Ag5TiS4 (space group P-1)
functional: r²SCAN+rVV10
calculated minimum direct band gap: 1.35 eV

Cu₂Ni₄Se₅ (space group P6₃/mmc)
functional: r²SCAN+rVV10
calculated minimum direct band gap: 0.42 eV

Ba₂CuTaTe₅ (space group P-1)
functional: r²SCAN
calculated minimum direct band gap: 1.29 eV

ZnAl₂S₄ (space group P2₁)
functional: r²SCAN
calculated minimum direct band gap: 3.69 eV

ordered CoIn₀.₅Al₀.₅O₃ (space group C2)
functional: r²SCAN+U
calculated minimum direct band gap: 2.98 eV

orthorhombic AgInS₂
functional: HSE06
calculated minimum direct band gap: 1.66 eV
theoretical density: 4.79 g/cm^3
energy above the convex hull of competing phases: -63 meV per atom
lab value: band gap = 1.98 eV (300 K, polarized electroreflectance); AgInS2 (chalcopyrite, I-42d): density = 5 g/cm³ (X-ray)

La₂Mg₂Te₅ (space group Cmc2₁)
functional: r²SCAN
calculated minimum direct band gap: 1.35 eV

CaCl₂F₈ (space group C2/c)
functional: HSE06
calculated minimum direct band gap: 5.76 eV